{"compound": "InAl3PSb3", "space_group": "R3m", "system": "-3% uniaxial strain along [11-20], other dimensions held", "method": "DFT-r2SCAN", "calculated Eg (direct) [eV]": 0.637}
{"compound": "tetragonal Mg2CdZn2Te5", "space_group": "No. 119", "method": "PBEsol+D3(BJ)", "calculated Eg (direct) [eV]": 1.263}
{"compound": "chalcopyrite ZnSnP2", "space_group": "I-42d", "system": "+1.6% biaxial strain in the (100) plane", "method": "DFT-PBEsol", "calculated Eg (direct) [eV]": 0.610, "measured": "ZnSnP2 (chalcopyrite, I-42d): band gap 1.45 eV (300 K, direct, undoped)"}
{"compound": "InGaN2", "space_group": "R3m", "method": "HLE17", "calculated Eg (direct) [eV]": 0.624, "measured": "In0.5Ga0.5N (alloy, wurtzite, P63mc): band gap 1.75 eV (film, 295 K, optical absorption)"}
{"compound": "rhombohedral Al7P5As2", "space_group": "No. 160", "method": "DFT-r2SCAN", "calculated Eg (direct) [eV]": 2.585}
{"compound": "hexagonal molybdenum trioxide", "space_group": "No. 173", "system": "(10-10) plane strained biaxially by +1.2%", "method": "r²SCAN+SOC", "calculated Eg (direct) [eV]": 2.933, "measured": "MoO3 (orthorhombic alpha-MoO3, Pnma): smallest direct gap 3.2 eV (nanostructure, diffuse reflectance spectroscopy)"}
{"compound": "orthorhombic MgScGaS4", "space_group": "No. 74", "system": "in the MgScInS4 lattice", "method": "DFT-HSE06", "calculated Eg (direct) [eV]": 1.353}
{"compound": "trigonal AgLi2LaP2", "space_group": "No. 164", "system": "under uniaxial strain of +3% in the [0001] direction", "method": "DFT-HSE06", "calculated Eg (direct) [eV]": 0.891, "total energy per atom referenced to zero strain [meV per atom]": 5.807, "longitudinal stress in uniaxial tension (+) or compression (−) [GPa]": 3.365}
{"compound": "tetragonal barium titanate", "space_group": "No. 99", "system": "biaxially strained by -2.4% in the (110) plane, cell otherwise fixed", "method": "HISS+SOC", "calculated Eg (direct) [eV]": 4.222, "measured": "unstrained BaTiO3 (tetragonal, P4mm): smallest direct gap 3.05 eV (single crystal, 298 K, from k^2 extrapolation, optical absorption edge)"}
{"compound": "rhombohedral Si2GeSn", "space_group": "No. 160", "system": "(0001) plane strained biaxially by +2.4%", "method": "HSE12s", "calculated Eg (direct) [eV]": 0.250}
{"compound": "2H-silicon", "system": "(10-10) plane strained biaxially by -3%", "method": "DFT-HSE06", "remark": "doubtful: the step to a band edge, which was taken from another method's bands, may not hold here", "calculated Eg (direct) [eV]": 1.225, "measured": "unstrained Si (diamond, Fd-3m): smallest direct gap 3.35 eV (0 K, at zone centre)"}
{"compound": "monoclinic InGaAlSb3", "space_group": "No. 9", "method": "vdW-DF-cx", "calculated Eg (direct) [eV]": 0.251}
{"compound": "monoclinic LuSbO4", "space_group": "No. 12", "method": "DFT-HSE06", "calculated Eg (direct) [eV]": 4.734}
{"compound": "monoclinic InAlGa2Se6", "space_group": "No. 8", "method": "DFT-HSE06", "calculated Eg (direct) [eV]": 1.642}
{"compound": "NaAg3ZrSe4", "space_group": "P-43m", "system": "-1% biaxial strain in the (111) plane", "method": "M08-HX", "calculated Eg (direct) [eV]": 4.953}
{"compound": "orthorhombic GeSi2", "space_group": "No. 74", "system": "(001) plane strained biaxially by -2%", "method": "DFT-HSE06", "calculated Eg (direct) [eV]": 1.564}
{"compound": "trigonal CaSr2Sb2", "space_group": "No. 164", "method": "evGW@r²SCAN", "calculated Eg (direct) [eV]": 1.746}
{"compound": "rhombohedral MgZnO2", "space_group": "No. 160", "method": "MGGAC", "calculated Eg (direct) [eV]": 2.365, "measured": "MgZnO2 (alloy, P63mc): band gap 4.5 eV (film)"}
{"compound": "gamma-cesium lead iodide", "space_group": "No. 62", "system": "(001) plane strained biaxially by +0.5%", "method": "DFT-HSE06", "calculated Eg (direct) [eV]": 3.299, "total energy per atom referenced to zero strain [meV per atom]": 0.116, "mean in-plane stress σ∥ (positive = tensile) [GPa]": 0.081}
{"compound": "wurtzite MgSe", "space_group": "P63mc", "system": "+2.4% biaxial strain in the (10-10) plane, other dimensions held", "method": "evGW0@PBEsol", "calculated Eg (direct) [eV]": 4.041, "measured": "unstrained MgSe (zinc blende, F-43m): band gap 4.05 eV (300 K)"}
{"compound": "monoclinic SbNTe", "space_group": "No. 14", "system": "(001) plane strained biaxially by +3%", "method": "DD-RSH-CAM+SOC", "calculated Eg (direct) [eV]": 1.456}
{"compound": "trigonal SrMg7O8", "space_group": "No. 156", "method": "optB88-vdW", "calculated Eg (direct) [eV]": 2.994}
{"compound": "orthorhombic Al4GaP4As", "space_group": "No. 44", "method": "DFT-r2SCAN", "calculated Eg (direct) [eV]": 1.936}
{"compound": "monoclinic CdHg4Se4Te", "space_group": "No. 8", "method": "HISS", "calculated Eg (direct) [eV]": 0.355}